Simulation summary

Ca3WO6 in No. 12 (+3% [100] uniaxial strain) was studied in LDA, where its theoretical energy gap equals 3.01 eV. In experiments on unstrained Ca3WO6 (P21/c), the band gap is 3.6 eV (powder, diffuse reflectance).